{"compound": "LiBiSn₂O₆", "space_group": "R3, rhombohedral", "system": "at p = 2 GPa", "method": "PBEsol", "cell volume per atom [Å^3/atom]": 12.4}
{"compound": "NiAs-type CrTe", "space_group": "P6₃/mmc, hexagonal", "system": "+2.4% biaxial strain parallel to (11-20)", "method": "SevenNet-l3i5 (machine-learned potential)", "cell volume per atom [Å^3/atom]": 23.8, "measured": "unstrained CrTe (P63/mmc): volume = 21.31 Å³/atom (diffraction)"}
{"compound": "GeC₄", "space_group": "R3m, rhombohedral", "method": "PET-OMat-S (machine-learned potential)", "cell volume per atom [Å^3/atom]": 8.2}
{"compound": "Zr₃VTi₄Si₈", "space_group": "Pmm2, orthorhombic", "method": "PBE", "cell volume per atom [Å^3/atom]": 16.0}
{"compound": "TiNiSi₂", "space_group": "Pmn2₁, orthorhombic", "system": "-0.8% biaxial strain parallel to (001)", "method": "PBEsol", "cell volume per atom [Å^3/atom]": 12.6}
{"compound": "perovskite MgGeO3", "space_group": "Pnma", "system": "+3% uniaxial strain along [001]", "method": "rigid-ion Morse (force field)", "cell volume per atom [Å^3/atom]": 9.5, "measured": "unstrained MgGeO3 (C2/c): volume = 10.88 Å³/atom (293 K, diffraction)"}
{"compound": "ordered Cd₀.₅Zn₀.₅Se", "space_group": "P-4m2, tetragonal", "method": "AM05", "cell volume per atom [Å^3/atom]": 25.8}
{"compound": "InAlO3", "space_group": "R3c", "system": "+1.5% uniaxial strain along [1-100]", "method": "PET-OMAD-S (machine-learned potential)", "cell volume per atom [Å^3/atom]": 10.3}
{"compound": "Rh", "space_group": "Fm-3m, cubic", "system": "at p = 15 GPa", "method": "PBE+SOC", "cell volume per atom [Å^3/atom]": 13.4, "measured": "Rh (Fm-3m) at ambient pressure: volume = 13.75 Å³/atom (diffraction)"}
{"compound": "GaAlN2", "space_group": "P3m1", "method": "PBE", "cell volume per atom [Å^3/atom]": 11.4}
{"compound": "Sb2S3", "space_group": "R-3m", "method": "PBE+D3(BJ)", "cell volume per atom [Å^3/atom]": 23.6, "measured": "Sb2S3 (Pnma): volume = 24.22 Å³/atom (128 K, diffraction)"}
{"compound": "In5Sb4Bi", "space_group": "R3m", "method": "PBE", "cell volume per atom [Å^3/atom]": 37.3}
{"compound": "BaSrTi₂O₆", "space_group": "Imm2, orthorhombic", "method": "rigid-ion Morse (force field)", "remark": "doubtful", "cell volume per atom [Å^3/atom]": 12.5}
{"compound": "TiGe₂O₆", "space_group": "C2, monoclinic", "system": "-1.5% [001] uniaxial strain", "method": "rigid-ion Morse (force field)", "cell volume per atom [Å^3/atom]": 17.3}
{"compound": "beta-quartz GeO₂", "method": "MACE-MPA-0 (machine-learned potential)", "cell volume per atom [Å^3/atom]": 16.8, "measured": "GeO2 (P42/mnm): volume = 9.22 Å³/atom (diffraction)"}
{"compound": "fluorite-type AuAl₂", "system": "+0.5% [111] uniaxial strain", "method": "optB88-vdW", "cell volume per atom [Å^3/atom]": 19.1, "measured": "unstrained AuAl2 (Fm-3m): volume = 18.00 Å³/atom (diffraction)"}
{"compound": "RuRhCo2Al4", "space_group": "Pmm2", "system": "+1% uniaxial strain along [001]", "method": "PBEsol", "cell volume per atom [Å^3/atom]": 12.3}
{"compound": "HfWSiGe", "space_group": "Pmmm", "method": "WC", "cell volume per atom [Å^3/atom]": 16.2}
{"compound": "FeCoPdCu", "space_group": "Pmmm, orthorhombic", "method": "PBEsol", "cell volume per atom [Å^3/atom]": 12.1}
{"compound": "Re₂Cr", "space_group": "P-3m1, trigonal", "system": "-1.2% biaxial strain parallel to (10-10)", "method": "PBE", "cell volume per atom [Å^3/atom]": 13.9}
{"compound": "AgO", "space_group": "P4₂/mmc, tetragonal", "system": "+1.5% biaxial strain parallel to (001)", "method": "PET-OMat-S (machine-learned potential)", "cell volume per atom [Å^3/atom]": 15.3, "measured": "unstrained AgO (C2/c): volume = 13.33 Å³/atom (diffraction)"}
{"compound": "LiAgO", "space_group": "I4/mmm, tetragonal", "system": "initial symmetry I4/mmm", "method": "r2SCAN", "cell volume per atom [Å^3/atom]": 13.2}
{"compound": "S", "space_group": "P3₂21, trigonal", "method": "r²SCAN+D3(BJ)", "cell volume per atom [Å^3/atom]": 24.6, "measured": "S (Fddd): volume = 26.15 Å³/atom (293 K, diffraction)"}
{"compound": "Ru₂Ir₅Co₅", "space_group": "P3m1, trigonal", "system": "-0.75% biaxial strain parallel to (0001)", "method": "PBEsol", "cell volume per atom [Å^3/atom]": 12.5}
{"compound": "Hg2SSe", "space_group": "P3m1", "method": "PET-OMat-S (machine-learned potential)", "cell volume per atom [Å^3/atom]": 28.9}
{"compound": "ScAl3O6", "space_group": "Cm", "system": "+1.2% biaxial strain in the (100) plane", "method": "r2SCAN", "cell volume per atom [Å^3/atom]": 10.4}
{"compound": "Zr₂NSe", "space_group": "R-3m, rhombohedral", "method": "LDA", "cell volume per atom [Å^3/atom]": 15.5}
{"compound": "GeSnSSe", "space_group": "Amm2", "system": "at 6 GPa", "method": "PBEsol", "cell volume per atom [Å^3/atom]": 20.1}
{"compound": "Co₂GaAl₂", "space_group": "P3m1, trigonal", "method": "MACE-MPA-0 (machine-learned potential)", "cell volume per atom [Å^3/atom]": 13.7}
{"compound": "LaIr₅", "space_group": "P6/mmm, hexagonal", "method": "PBE", "cell volume per atom [Å^3/atom]": 18.1, "measured": "volume = 17.68 Å³/atom (diffraction)"}
{"compound": "B2 W₀.₅Mo₀.₅", "method": "PBE", "cell volume per atom [Å^3/atom]": 15.9}
{"compound": "PdCd2Zn", "space_group": "Pmm2", "method": "MACE-MPA-0 (machine-learned potential)", "cell volume per atom [Å^3/atom]": 17.9}